Calculated properties

PbSi3C2Ge2 (Cmm2), at 5 GPa by PBEsol => density of states within about 0.2 eV of the Fermi level 0.259 states/eV per atom
NiCu2Zn (P4/mmm) by PBE => density of states within about 0.2 eV of the Fermi level 0.293 states/eV per atom, mean Fermi velocity 6.413 10⁵ m/s, Drude plasma energy (mean over directions) 5.714 eV, Drude plasma energy (in the basal plane) 6.311 eV, Drude plasma energy (along c) 4.277 eV, resistivity times mean free path, ρλ (mean over directions) 11.82 10⁻¹⁶ Ω m²
half-Heusler LuAuSn, +1.6% uniaxial strain along [001] by PBE+D3(BJ) => density of states within about 0.2 eV of the Fermi level 0.080 states/eV per atom
HfSnSe2Te2, atomically thin sheet, -0.5% biaxial strain in its plane by PBE => density of states within about 0.2 eV of the Fermi level 0.246 states/eV per atom, energy relative to the unstrained cell 0.457 meV/atom, mean in-plane stress, positive in tension -0.327 N/m
LaPd2Ga3 (P6/mmm), +1.2% biaxial strain in the (10-10) plane by PBE => density of states within about 0.2 eV of the Fermi level 0.407 states/eV per atom, energy relative to the unstrained cell 2.969 meV/atom, mean in-plane stress, positive in tension 2.109 GPa
Ni2GeSi (Pmc2_1) by PBE => density of states within about 0.2 eV of the Fermi level 0.303 states/eV per atom
WTiS2Se2 (P3m1) by rev-vdW-DF2 => density of states within about 0.2 eV of the Fermi level 0.325 states/eV per atom
NaZn2Ge2 (I4/mmm), -2% uniaxial strain along [001] by PBE+D3(BJ) => density of states within about 0.2 eV of the Fermi level 0.197 states/eV per atom, energy relative to the unstrained cell 2.890 meV/atom, uniaxial stress, positive in tension -2.295 GPa
La2Ni2Ga3Al (Amm2), +3% biaxial strain in the (010) plane by PBEsol => density of states within about 0.2 eV of the Fermi level 0.749 states/eV per atom, energy relative to the unstrained cell 18.98 meV/atom, mean in-plane stress, positive in tension 4.935 GPa
Pb5C3Ge2 (P3m1), at 4.5 GPa by SCAN => density of states within about 0.2 eV of the Fermi level 0.219 states/eV per atom
Cr2Te3 (chromium(III) telluride) (R-3), +1% biaxial strain in the (11-20) plane by LDA => density of states within about 0.2 eV of the Fermi level 0.323 states/eV per atom, spin polarisation near the Fermi level 83.30 %, largest spin moment on one atom 3.459 μB; vs expt.: Cr2Te3 (P-31c): ordered moment = 2.78 μB (for Cr, the largest of three Cr sites, by neutron scattering, on a single crystal)
ZrSe (Fm-3m), on the lattice of TbSe by PBEsol => density of states within about 0.2 eV of the Fermi level 1.014 states/eV per atom, mean Fermi velocity 5.654 10⁵ m/s
L12 PdCu3 (Pm-3m) by PBEsol => density of states within about 0.2 eV of the Fermi level 0.381 states/eV per atom
CePd2Ge2 (I4/mmm), at 8 GPa by WC => density of states within about 0.2 eV of the Fermi level 1.470 states/eV per atom
AgNiAsBr (R3m), at 3 GPa by PBE+SOC => density of states within about 0.2 eV of the Fermi level 0.631 states/eV per atom, mean Fermi velocity 3.372 10⁵ m/s
Y2CuO4 (I4/mmm) by rSCAN => density of states within about 0.2 eV of the Fermi level 0.095 states/eV per atom